Computed values

Y$_{2}$TaNbO$_{8}$ [#1] / MACE-MPA-0 (machine-learned potential) / polycrystalline transverse sound velocity 3.309 km/s / Debye temperature (elastic) 474.9 K
ordered Hg$_{0.25}$Zn$_{0.75}$S (11-20) [#156], 9.6-Å-thick slab / PBEsol / computed minimum vertical band gap 1.669 eV
TiNbRu4Al2 [R-3m], (10-10) surface, 6.3 Å film / PBE / DOS within ~0.2 eV of E$_{F}$ 0.711 states/eV per atom
ordered GeSe$_{0.5}$S$_{0.5}$, atomically thin sheet / LDA / electron affinity (EA) 3.5 eV
Fe$_{4}$Co (110) [#87], 9.0-Å-thick slab / PBE / magnetic moment 2.5 μB/atom
In$_{2}$ScGaAl$_{4}$O$_{12}$ [#1] / r²SCAN / crystal density 4.861 g/cm³ / nearest-neighbor distance averaged over all atoms 1.864 Å / cell parameter a 6.168 Å / length of lattice vector b 6.362 Å / lattice parameter c 6.648 Å / avg. distance from Ga to its 6 NNs 2.010 Å
FeCoNi [I4mm], neutral Ni vacancy, 27-atom cell / PBE / average outward relaxation of the first-neighbor shell around the defect -0.026 Å / displacement d$_{max}$ of the most displaced host atom 0.062 Å
MoVS$_{2}$Se$_{2}$ [#156], Sb$_{\mathrm{Se}}$ (next to 3 Mo), substituted fraction x = 1/8 / LDA / DOS within ~0.4 eV of E$_{F}$ 0.516 states/eV per atom / spin polarization ratio near the Fermi energy -12.33 % / M$_{tot}$ per cell 2.507 μ_B / highest spin moment of any atom 0.731 μ_B
low cristobalite (SiO$_{2}$), (001)-oriented surface, 5.3-Å-thick slab / HSE06@PBE / computed bandgap energy 5.3 eV; vs experimental value: bulk SiO2 (amorphous): band gap 8.9 eV (approximate)
Zr$_{2}$CN (10-10) [#166], 3.8-Å-thick slab / PBEsol / E$_{surf}$ 2.8 J/m²
SrTiO$_{3}$ [#123], substitutional vanadium on the titanium site, +1.5% equibiaxial strain parallel to (001), V doping level 16.7% / PBEsol / M$_{tot}$ per cell 1 μ_B / highest spin moment of any atom 0.551 μ_B
CuSnO$_{2}$ [#99] / PBE+D3(BJ) / cell parameter a 3.858 Å / crystal density 5.909 g/cm³ / nearest-neighbor distance averaged over all atoms 2.035 Å / mean interlayer d-spacing 4.045 Å
chalcopyrite CuGaSe$_{2}$ (110) [#122], 7.9-Å-thick slab / PBE+D3(BJ) / valence band maximum below the vacuum level 5.1 eV
ThRu$_{2}$Ge$_{2}$ [#139] / PBEsol / DOS within ~0.2 eV of E$_{F}$ 0.492 states/eV per atom
RbZn$_{4}$As$_{3}$ [#123], Ga$_{\mathrm{Zn}}$, 6.25% Ga doping / r²SCAN / cell parameter a 4.205 Å / lattice parameter c 10.25 Å / mean distance between the dopant and its 4 nearest neighbours 2.562 Å / relative variation of the volume per atom 1.080 %
Ge2STe [Cm], (010) surface, 6.0 Å film / TPSS (remark: doubtful: it includes the strain energy of another functional's geometry) / E$_{surf}$ 0.3 J/m²
ordered CdSe₀.₂₅S₀.₂₅Te₀.₅ [Pm] / SevenNet-0 (machine-learned potential) / cell volume per atom 32 Å³/atom
S-MgCuAl$_{2}$ / PBE / DOS within ~0.2 eV of E$_{F}$ 0.263 states/eV per atom
NaFeAs (100) [#129], 7.7-Å-thick slab / WC (remark: doubtful) / E$_{surf}$ 1.2 J/m²
Mg$_{3}$ZnSi$_{4}$O$_{12}$ [#5] / PBE+D3(BJ) (remark: doubtful) / hole effective mass (harmonic mean over directions) 4.211 mₑ
rutile MoO2 [P42/mnm], (001) surface, 4.0 Å film / LDA / electron work function 3.7 eV; vs experimental value: MoO2 (monoclinic distorted rutile, P21/c): work function 5.15 eV (VLEED)
B33 HfNi (001) [#63], 10.0-Å-thick slab / PBEsol / DOS within ~0.2 eV of E$_{F}$ 0.778 states/eV per atom
MoMn [#65] / PBE / DOS within ~0.2 eV of E$_{F}$ 0.963 states/eV per atom / ⟨v$_{F}$⟩ 4.385 10⁵ m/s / spin polarization ratio near the Fermi energy 39.30 % / highest spin moment of any atom 1.525 μ_B
Al3B5N8 [Cm], Ge substituting for Al (site 1 of 3), 1 in 6 / r²SCAN / M$_{tot}$ per cell 0.998 μ_B / highest spin moment of any atom 0.186 μ_B